DFT results

GGA-PBEsol gives Pt2NI (P-4m2) a formation enthalpy of 0.58 eV atom⁻¹. PBE+D3(BJ) gives Li2PNbS6 (R3) (-1% uniaxial strain along [1-100]) a mean lateral strain ε_lat of 0.256 %. MACE-MPA-0 (machine-learned potential) predicts that hexagonal NiS ((0001)-plane biaxial strain: +2%) has a strain-induced change in total energy of 6.492 meV/atom and a half-trace of the in-plane stress tensor (compression negative) of 3.801 GPa. PET-MAD-S 1.6 (machine-learned potential) gives K2PbSnI6 (P4/mmm) (remark: without LO-TO splitting) a highest Γ-point phonon frequency of 127 cm^-1. GGA-PBEsol gives Ca4GeN4 (P21/c) a cell volume per atom of 15.1 Å3/atom. MACE-MPA-0 (machine-learned potential) predicts that monoclinic ordered Sn0.4Ge0.6Te (C2/m) has a formation enthalpy of -0.18 eV atom⁻¹. MACE-MPA-0+D3(BJ) (machine-learned potential) predicts that wurtzite MgO (ε_[1-100] = -1.6%, uniaxial) has a strain-induced change in total energy of 1.195 meV/atom and a uniaxial stress σ (positive in tension) of -2.018 GPa. DFT-LDA predicts that hexagonal ZnSiN2 (P-6m2) (external pressure of 3 GPa) has a density of states N(E) averaged over approximately EF ± 0.2 eV of 0.261 states/eV per atom and an average electron speed at the Fermi level of 5.536 10⁵ m/s. GGA-PBE gives cubic SrTiO3 ((001)-plane biaxial strain: +1%) (remark: doubtful) a hole conductivity effective mass (directional harmonic mean) of 1.204 m_e. PBE+D3(BJ) gives trigonal ordered W0.75Mo0.25S0.5Se1.5 (P3m1) a hole conductivity effective mass (directional harmonic mean) of 1.007 m_e. GGA-PBE gives orthorhombic Hf2TiMoSi4 (Pmmm) (external pressure of 3 GPa) a cell volume per atom of 15.7 Å3/atom. DFT-LDA predicts that ReMoS4 (P-3m1) (remark: doubtful: it includes the strain energy of another functional's geometry) has a formation enthalpy of -0.77 eV atom⁻¹. PET-OMat-S (machine-learned potential) predicts that trigonal BaGaGeH (P3m1) ((11-20)-plane biaxial strain: +1.5%) has a strain-induced change in total energy of 2.806 meV/atom and a half-trace of the in-plane stress tensor (compression negative) of 1.325 GPa. PBE+U predicts that orthorhombic Rb2VO3 (Cmce) has a cell volume per atom of 20.6 Å3/atom. GFN1-xTB (tight binding) predicts that 8H-SiC (P6_3mc) (+1.6% strain along [1-100], no Poisson relaxation) has an electron effective mass m* of 0.53 m_e. Experiment gives unstrained SiC (alpha, wurtzite, P63mc) an electron mass of 0.6 m_e (300 K). PET-MAD-S 1.6+D3(BJ) (machine-learned potential) gives trigonal HfSeS (P-3m1) ((0001)-plane biaxial strain: +3%) (remark: without LO-TO splitting) a highest Γ-point phonon frequency of 304 cm^-1. HSE06@PBE gives rhombohedral ordered Al0.5Ga1.5O3 (R3) ((0001)-plane biaxial strain: +1%) a calculated Eg^dir of 4.605 eV. Measurements on Al0.5Ga1.5O3 (alloy, monoclinic beta, C2/m) find a band gap of 5.15 eV (film, XPS energy loss onset). GGA-PBEsol gives monoclinic KNaTiO3 (C2/c) (ε_[010] = -1.5%, uniaxial) a unit-cell edge length a of 5.784 Å, a b of 10.82 Å, a c of 5.455 Å, a mass per unit volume of 3.097 g/cm³, an average nearest-neighbor distance of 2.060 Å and a d_min(Na–first shell) of 2.252 Å. SevenNet-0 (machine-learned potential) gives tetragonal PbSrSn2O6 (P4mm) (remark: without LO-TO splitting) a highest Γ-point phonon frequency of 678 cm^-1. MACE-MPA-0+D3(BJ) (machine-learned potential) predicts that WMo2S6 (Cm) has a cell volume per atom of 17.6 Å3/atom. CHGNet 0.3.0 (machine-learned potential) predicts that orthorhombic NaFeHf2O6 (Amm2) (remark: not the ground state) has a cell volume per atom of 14.0 Å3/atom. GGA-PBE predicts that monoclinic Ge2SiN4 (P2_1/m) ((010)-plane biaxial strain: -1.6%) has a calculated Eg^dir of 2.936 eV. r²SCAN gives orthorhombic KYSn2O6 (Amm2) a calculated Eg^dir of 3.048 eV. HSE06@PBE predicts that monoclinic InS (C2/m) has a calculated Eg^dir of 2.103 eV. Experimentally, InS (β, orthorhombic) has a smallest direct gap of 2.58 eV.